Simulation summary

Within r2SCAN, CdIn4As4Se (space group #160) is found to have a lattice parameter a of 4.321 Å and a cell parameter along the c axis of 53.05 Å.
Within HISS+SOC, an Al-for-Sb substitution in tetradymite-type Sb2SeTe2 (25% Al) is found to have a calculated largest energy gap near the Fermi level of 0.532 eV and a calculated HOMO-LUMO energy gap ΔEHL of 0.532 eV. Experiment gives undoped Sb2SeTe2 (R-3m) a band gap of 0.34 eV (296 K, optical transmission).
The (001) surface of LuBiO4 (space group P2/c) (5.4 Å film) was studied in PBEsol, where its average nearest-neighbor distance ⟨dNN⟩ equals 2.045 Å, its vertical distance between the film's topmost and bottommost nuclei equals 4.717 Å and its shortest interatomic distance d_min equals 2.007 Å.
Within r²SCAN+rVV10, BaNiGa3 (space group I4mm) is found to have a calculated band gap of 0.00 eV.
The (11-20) surface of NbWSi2C4 (space group #156) (7.8 Å film) was studied in vdW-DF2, where its electron work function equals 4.63 eV.
The (11-20) surface of BaSrSbI (space group R3m) (9.8 Å film) was studied in HSE06, where its calculated band gap equals 1.66 eV.
The (010) surface of Y2Ni2Ga (space group #71) (5.3 Å film) was studied in r2SCAN, where its DOS within ~0.2 eV of EF equals 0.951 states/eV per atom.
CoSbP (space group P21/c) was studied in PBEsol, where its formation energy equals -0.46 eV/atom.